[DFT-PBEsol] Fe3Ni3AlSb [Amm2], -0.75% biaxial strain in the (001) plane: density of states within about 0.2 eV of the Fermi level = 0.782 states/eV per atom, spin polarisation near the Fermi level = -28.43 %, largest spin moment on one atom = 1.986 μB, energy relative to the unstrained cell = 1.421 meV/atom, mean in-plane stress, positive in tension = -2.523 GPa
[rev-vdW-DF2] Sc2BiO4I [P4/mmm]: volume = 19.2 Å³ per atom
[DFT-PBEsol] Nb₅V₂C₃N₄ [Imm2], +2.4% biaxial strain in the (001) plane: density of states within about 0.4 eV of the Fermi level = 0.573 states/eV per atom, energy relative to the unstrained cell = 20.76 meV/atom, mean in-plane stress, positive in tension = 13.56 GPa
[PBE+D3(BJ)] VCl2 [C2/m], +2.25% biaxial strain in the (001) plane: net magnetic moment = 0.00 μB per atom
[DFT (LDA)] MnTe (manganese(II) telluride) [P6₃/mmc]: density of states within about 0.2 eV of the Fermi level = 0.564 states/eV per atom, mean Fermi velocity = 2.742 10⁵ m/s, largest spin moment on one atom = 3.483 μB [observed: ordered moment 5 μB (NiAs type, for Mn)]
[PBE+D3(BJ)] SnReS₄ [P-6m2], -3% uniaxial strain along [1-100]: volume = 19.4 Å³ per atom
[DFT-PBE] Fe₂PtNi [C2/m]: lattice constant a = 8.692 Å, lattice constant b = 2.675 Å, lattice constant c = 4.469 Å, density = 11.89 g/cm³, mean distance to the nearest neighbour = 2.553 Å, β of the conventional cell = 100.9 °
[DFT-PBEsol] TaNSe [P21/c], -1.6% uniaxial strain along [010]: density of states within about 0.4 eV of the Fermi level = 0.153 states/eV per atom, energy relative to the unstrained cell = 2.313 meV/atom, uniaxial stress, positive in tension = -3.309 GPa
[non-SCC DFTB (tight binding)] high cristobalite (silicon dioxide), +3.6% uniaxial strain along [001]: volume = 16.3 Å³ per atom [observed: unstrained SiO2 (Fd-3m): volume 15.04 Å³/atom (diffraction)]
[DFT-PBEsol] Ga₃P₂N [Cc]: mean electron effective mass = 0.12 electron masses
[PBE0] ordered In₀.₅Ga₀.₂₅Al₀.₂₅Sb [P-4m2]: calculated smallest direct gap = 1.349 eV
[rSCAN] ScGaP₂ [P3m1]: hole mass (harmonic mean over directions) = 0.347 m_e
[DFT (LDA)] TlO₄Cl [F-43m], +3% biaxial strain in the (001) plane: volume = 16.8 Å³ per atom [observed: unstrained TlO4Cl (F-43m): volume 18.36 Å³/atom (diffraction)]
[DFT-PBE] MoVN₂ [P4/mmm], on the lattice of NbVN2: net magnetic moment = 0.16 μB per atom
[DFT-PBEsol] enargite-type copper thiophosphate, +4.5% shear strain between [100] and [001]: calculated smallest direct gap = 1.040 eV
[PBE+D3(BJ)] HfSSe [P3m1], -0.5% biaxial strain in the (0001) plane: lattice constant a = 3.638 Å, lattice constant c = 5.936 Å, density = 7.067 g/cm³, mean distance to the nearest neighbour = 2.575 Å, shortest distance from Se to its first shell of neighbours = 2.664 Å, longest distance from Se to its first shell of neighbours = 2.664 Å
[DFT-PBE] HfNiGe [F-43m], -1% biaxial strain in the (001) plane (remark: without LO-TO splitting): highest zone-center phonon frequency = 246 cm⁻¹
[DFT (LDA)] anatase-type ZrO2 [I41/amd] (remark: without LO-TO splitting): highest zone-center phonon frequency = 632 cm⁻¹ [observed: ZrO2 (monoclinic, P21/c): highest zone-centre phonon 757 cm⁻¹ (highest Raman-active mode, Raman spectroscopy)]
[DFT-HSE06] VFeCl6, sheet: largest spin moment on one atom = 4.066 μB
[DFT-PBE] HfZrGeO₆ [P3m1]: hole mass (harmonic mean over directions) = 0.995 m_e
[DFT-PBEsol] Fe4Co3 [R3], at 10 GPa: net magnetic moment = 0.37 μB per atom
[DFT-PBE] kappa-aluminum oxide (remark: doubtful): hole mass (harmonic mean over directions) = 5.545 m_e
[DFT (LDA)] WTi₃Se₅TeS₂ [P3m1], +4.5% shear strain between [1-100] and [0001] (remark: doubtful: it includes the strain energy of another functional's geometry): energy relative to the unstrained cell = -0.054 meV/atom
[PBE+D3(BJ)] ordered P₂S₁.₅Se₁.₅ [Cm], -1.2% biaxial strain in the (001) plane: longest distance from Se to its first shell of neighbours = 2.580 Å, strain normal to the (001) plane = 0.596 %